| compound | space group | case | theory | result | experimental value |
|---|---|---|---|---|---|
| ScAuSi | P-6m2 | - | r²SCAN+rVV10 | K0 129 GPa | - |
| Zr2FeB3 | No. 194 | - | r²SCAN | volume 13.0 Å3/atom | - |
| La5Co19 | No. 166 | double counting: fixed, kelvin: 600 | PBEsol+DMFT at 600 K with a fixed double counting | magnetic-ion character at the poorer band edge in DMFT, set to 0 if gapless or if a wide band determines the gap 0.0 % | - |
| MgCu2-type CeAl2 | - | - | r²SCAN | volume 21.1 Å3/atom | volume = 21.74 Å³/atom (diffraction) |
| Ir6PtB3 | No. 187 | - | PBEsol | volume 12.0 Å3/atom | - |
| V4Ir2CN | P-3m1 | - | r²SCAN | volume 11.3 Å3/atom | - |
| LiRu2B2 | No. 139 | - | r²SCAN | net magnetic moment μ 0.09 μB per atom | - |
| Ta3Ir15B2 | Cm | - | PBE | crystal density 20.22 g/cc; E_hull (compound itself excluded from the hull) 42 meV/atom; E_coh 7.76 eV per atom; density of states at the Fermi level 0.65 per eV per atom | - |
| CeRuCu | No. 129 | - | r²SCAN | E_f -0.25 eV per atom | - |
| BeP2O6 | No. 192 | - | r²SCAN+rVV10 | crystal density 1.73 g/cc; E_hull (compound itself excluded from the hull) 66 meV/atom; E_coh 5.59 eV per atom | - |
| KLu2AuO4 | P-3m1 | - | r²SCAN+rVV10 | E_f -2.76 eV per atom | - |
| ZrOTe | No. 166 | - | r²SCAN+rVV10 | E_f -2.30 eV per atom | - |
| FeSiF6 | No. 2 | - | r²SCAN+U | volume 11.4 Å3/atom | - |
| Cd2VO4 | No. 138 | - | r²SCAN+U | net magnetic moment μ 0.00 μB per atom | - |
| Cs3BaClF4 | No. 140 | - | r²SCAN | E_f -2.98 eV per atom | - |
| Mg3BN3 | No. 176 | - | the RPA on the volume (on PBEsol's orbitals) | RPA equilibrium volume 10.15 Å3/atom | Mg3BN3 (P63/mmc): volume = 12.46 Å³/atom (diffraction) |
| Li3Fe2Cr2O8 | No. 12 | - | r²SCAN+U | volume 9.5 Å3/atom | - |
| Zr3N3ICl3 | No. 12 | - | HSE06 | theoretical direct band gap 1.85 eV | - |
| Mn4Rh4IrSb | No. 160 | - | r²SCAN+rVV10 | crystal density 10.92 g/cc; E_hull (compound itself excluded from the hull) 34 meV/atom; E_coh 5.24 eV per atom; density of states at the Fermi level 0.37 per eV per atom | - |
| B2 HfCo | Pm-3m | - | PBE | net magnetic moment μ 0.46 μB per atom | - |
| GeTa2Te4 | P2/m | - | r²SCAN+rVV10 | E_f -0.38 eV per atom | - |
| 1T-PdS2 | - | - | r²SCAN+rVV10 | theoretical band gap 0.00 eV | PdS2 (Pbca): band gap = 0.7 eV |
| VRuIrZn | No. 129 | - | r²SCAN | net magnetic moment μ 0.00 μB per atom | - |
| NaNiSe | No. 129 | - | r²SCAN+rVV10 | net magnetic moment μ 0.33 μB per atom | - |
| La2HfN3Cl | No. 129 | - | PBE | theoretical band gap 1.20 eV | - |
| KSeO3 | P321 | - | r²SCAN | volume 19.9 Å3/atom | - |
| LiMnAlAs2 | No. 115 | - | r²SCAN | net magnetic moment μ 0.00 μB per atom | - |
| NdTe2Se | No. 63 | - | optB86b-vdW | E_f -1.18 eV per atom | - |
| Ti6N | No. 12 | - | r²SCAN | net magnetic moment μ 0.00 μB per atom | - |
| PtGeSe | No. 29 | - | r²SCAN | net magnetic moment μ 0.00 μB per atom | - |
| PrBi2O4Cl | No. 123 | - | r²SCAN+rVV10 | volume 17.4 Å3/atom | volume = 17.28 Å³/atom (diffraction) |
| Mn2PtO6 | C2/m | - | LDA | crystal density 7.54 g/cc | - |